Lattice constant a, by material and method

Gd2O2Se (P-3m1)
- lab: 3.873 Å (hexagonal La2O3 type)
- calculated, PBE: 3.906 Å
- calculated, PBEsol: 3.852 Å

perovskite NaWO3
- lab: 3.862 Å (perovskite, cubic or pseudocubic cell)
- lab: 3.86 Å (perovskite)
- lab: 3.838 Å (cubic perovskite type)
- lab: 3.83 Å (perovskite)
- calculated, r2SCAN: 3.877 Å
- calculated, LDA: 3.835 Å
- calculated, PBEsol: 3.872 Å

A15 Mo3Sn (Pm-3n)
- lab: 5.094 Å (A15)
- calculated, r2SCAN: 5.094 Å

Sr2CuInO3Se (P4/nmm)
- lab: 4.126 Å (powder XRD)
- calculated, HSE06: 4.124 Å